First-principles data

Within r2SCAN, Rb2NbBr2I4 (space group I4/mmm) is found to have a cell parameter a of 8.258 angstrom, a length of lattice vector c of 10.44 angstrom, a ρ of 4.343 g/cm^3 and an average nearest-neighbour interatomic distance of 2.972 angstrom.

ordered AlTe0.5Se0.5 (space group P-3m1) was studied in vdW-DF-cx, where its E_f equals -0.53 eV atom⁻¹.

Within PET-MAD-S 1.6+D3(BJ) (machine-learned potential), C18H10Cl2O2S2 (space group P-1) is found to have a lowest zone-center optical phonon frequency (negative if imaginary) of 51.45 cm⁻¹.

ScMnGa (space group P4/nmm) was studied in PBEsol, where its DOS within ~0.2 eV of EF equals 0.975 states/eV per atom, its spin polarization near EF equals -18.17 %, its max. atomic spin moment ms equals 2.304 Bohr magnetons, its magnetocrystalline anisotropy energy (positive for an easy axis) equals 0.101 meV atom⁻¹, its MCA energy density (+ easy axis, − easy plane) equals 0.976 MJ/m³ and its element-resolved orbital moment for the most magnetic element equals 0.015 Bohr magnetons.

Ga8NAs4Sb3 (space group R3m) was studied in PBEsol, where its E_f equals -0.09 eV atom⁻¹.

TiNb3S4Se4 (space group P3m1) (at 6 GPa) was studied in LDA, where its total magnetic moment per atom equals 0.00 μB/atom.

BaNdV2O5 (space group P4/mmm) was studied in r2SCAN (remark: doubtful: the run may have ended in a false, metastable or unconverged electronic or spin state), where its E_f equals -2.94 eV atom⁻¹.

zirconium monoboride (ZrB) (space group Pnma) was studied in HSE06, where its Debye temperature from elastic wave velocities equals 695.8 K.

Within HSE12s, Fe4Co4SiGe3 (space group Cm) (remark: doubtful: the cells may be in different spin or electronic states, so their differences needn't come from the stated change) is found to have a total magnetic moment per atom of 1.48 μB/atom.

Within HSE06, Rb2NaFeBr6 (space group Fm-3m) (in the unit cell of Cs2NaFeBr6) is found to have a calculated VBM–CBM gap of 2.18 eV.

Rb2CrCl2Br2 (space group I4/mmm) (no spin) was studied in MVS, where its DOS within ~0.4 eV of EF equals 0.912 states/eV per atom.

Within r2SCAN, La2Cu2AlInGa4 (space group Pmm2) (on the lattice of La2Au2AlInGa4) is found to have a bulk modulus B0 of 59 GPa.

Within HSE06, beta-gallium sesquiselenide is found to have a calculated VBM–CBM gap of 2.12 eV. When it is measured, the band gap is 2.04 eV (β, 77 K, indirect, electroabsorption).

SbIn3Te6 (space group P21/m) was studied in r2SCAN, where its calculated VBM–CBM gap equals 0.60 eV.

Within r2SCAN, GaSc2N3 (space group Cmcm) (Cmcm site ordering, fraction of unlike pairs = 44%) is found to have a total-energy difference E − E(ordered Amm2) of -27.89 meV atom⁻¹.

InAlB2P4 (space group I-42m) was studied in PBEsol, where its lowest zone-center optical phonon frequency (negative if imaginary) equals 121.9 cm⁻¹.

ordered Hf2.5Zr0.5S (space group C2) was studied in PBEsol, where its cell volume per atom equals 20.3 Å³ per atom.

Within HSE12s, MnCo3 (space group P-6m2) (in the unit cell of WCo3) is found to have a total magnetic moment per atom of 2.60 μB/atom. In the lab, unstrained Co0.75Mn0.25 (alloy, Fm-3m) shows a saturation moment per atom of 0.5 μB (magnetisation).

Sn2GeSi (space group I-42d) was studied in PBEsol+D3(BJ) (remark: doubtful: it includes the strain energy of another functional's geometry), where its E_f equals 0.08 eV atom⁻¹.

Within r2SCAN, Ag2ZnGa2S5 (space group Cm) is found to have a cell parameter a of 20.08 angstrom, a lattice parameter b of 3.773 angstrom, a length of lattice vector c of 5.807 angstrom, a ρ of 4.579 g/cm^3, an average nearest-neighbour interatomic distance of 2.323 angstrom and a β (conventional cell) of 106.8 degrees.

Hf4Mo (space group C2/m) was studied in HSEsol, where its calculated VBM–CBM gap equals 0.00 eV.

Within HSE06, MAX-phase Ti2GaN (uniaxial [0001] strain of +0.75%) is found to have a DOS within ~0.2 eV of EF of 0.307 states/eV per atom, a strain energy of 0.449 meV atom⁻¹ and a uniaxial stress (tension positive) of 1.881 GPa.

Pb2Cd4Se3Te3 (space group Cm) (at 4.5 gigapascals) was studied in r2SCAN-L, where its calculated VBM–CBM gap equals 0.79 eV.

D024 TiPt3 (space group P63/mmc) was studied in PBEsol, where its DOS within ~0.4 eV of EF equals 0.544 states/eV per atom.

Sc2ZrCo3 (space group P4/mmm) was studied in r2SCAN (remark: doubtful), where its total magnetic moment per atom equals 0.24 μB/atom.

Co2AgCu2In (space group P-6m2) was studied in AM05 (remark: doubtful: it includes the strain energy of another functional's geometry), where its E_f equals 0.35 eV atom⁻¹.

GaAl5P5As (space group P3m1) (-3.6% biaxial strain parallel to (0001), zero out-of-plane strain) was studied in r2SCAN, where its calculated VBM–CBM gap equals 1.17 eV.

Within PBEsol+DMFT, Ba2FeCoO6 (space group Fm-3m) is found to have a largest local d moment surviving at long times in the paramagnet of 3.301 Bohr magnetons and a max. instantaneous d moment of 3.522 Bohr magnetons.

ReCoSi (space group P-62m) was studied in PBEsol, where its ρ equals 12.65 g/cm^3, its average nearest-neighbour interatomic distance equals 2.293 angstrom, its cell parameter a equals 5.760 angstrom, its length of lattice vector c equals 3.743 angstrom and its average Re-site bond length (15 nearest neighbors) equals 2.745 angstrom.

Within r2SCAN+SOC, W6IrRh (space group Pm-3) is found to have a cell volume per atom of 15.5 Å³ per atom.

CoNi3Ge2 (space group P4mm) (in the unit cell of PtNi3Ge2) was studied in r2SCAN (remark: doubtful: the cells may be in different spin or electronic states, so their differences needn't come from the stated change), where its spectral reflectance at 589 nm equals 58.09 %, its refractive index at 589 nm equals 3.074, its k at 589 nm equals 3.569, its refractive index at 193 nm equals 1.344 and its k at 193 nm equals 1.922.

Within PBEsol, Al4N2AsSb (space group Pmm2) (-2% (100) biaxial strain) (remark: doubtful: the k-mesh, or the interpolation on it, may be too coarse) is found to have a strain energy of 8.638 meV atom⁻¹ and a mean in-plane stress σ∥ (positive = tensile) of -3.256 GPa.